First-principles data

Q: What does HSE06 give for a neutral antimony monovacancy (4-fold site) in tetragonal La2Rh4Sb3Zr (P-4m2) (30-atom supercell)?
A: The electronic density of states near the Fermi level (within about 0.4 eV) is 0.517 states/eV per atom.

Task: estimate the LDA result for the (001) surface of AgZn4 (Immm) (20.4 Å film).
Answer: computed band gap 0.00 eV

Q: What does HSE06 give for the (11-20) face of trigonal AcBi2Li2Rb (P-3m1) (film thickness 4.9 Å)?
A: The γ_surf is 0.48 J/m2.

Q: What does r2SCAN give for selenium incorporated on the nitrogen sublattice in MAX-phase InNZr2 (sublattice concentration 1/8)?
A: The lattice constant a is 3.350 angstrom, the unit-cell parameter c is 14.93 angstrom, the average distance from the dopant site to its 6 nearest neighbors is 2.518 angstrom and the atomic volume change ΔΩ/Ω_0 is 3.770 %.

Task: estimate the PBEsol result for orthorhombic AgCaSb (Pnma).
Answer: average volume per atom 24.0 Å3/atom
In the lab, it shows a volume of 24.75 Å³/atom (diffraction).

Task: estimate the r2SCAN result for a neutral O vacancy (next to 2 Mg and 4 Ni) in Mg5CuNi2O8 (P4/mmm) (32-atom cell).
Answer: mean radial displacement of the defect's first coordination shell (positive outward) 0.009 angstrom and largest atomic shift in the host crystal 0.095 angstrom

Q: What does HSE06 give for Cl substituting for Br (site 1 of 6) in RbGaBr6 (P1) (8.33% Cl)?
A: The computed widest band gap in the vicinity of the Fermi level is 3.406 eV and the computed E_gap (HOMO-LUMO) is 3.406 eV.

Task: estimate the HSE06 result for a neutral zinc monovacancy (site 1 of 6) in monoclinic SeTe5Zn6 (Pm) (24-atom cell, chemical potentials of the pure elements) (remark: doubtful: it includes the strain energy of another functional's geometry).
Answer: E_f 3.39 eV

Q: What does LDA give for the (110) face of tetragonal AgAu2Nb (P4/mmm) (film thickness 8.1 Å)?
A: The computed band gap is 0.00 eV.

Task: estimate the PBEsol result for the (10-11) surface of CaZn2Sb2 (P-3m1) (10.2 Å film).
Answer: electron affinity (EA) 3.70 eV

Task: estimate the r²SCAN+SOC result for tellurium incorporated on the arsenic sublattice (site 3 of 3) in tetragonal Al6As5Sb (P-4m2) (sublattice concentration 1/20) (remark: doubtful: it includes the strain energy of another functional's geometry).
Answer: energy of substitution 1.44 eV

Q: What does HSE06 give for potassium incorporated on the lanthanum sublattice in tetragonal BCo2LaP (I4mm) (sublattice concentration 1/5) (remark: doubtful: it includes the strain energy of another functional's geometry)?
A: The energy of substitution is 2.88 eV.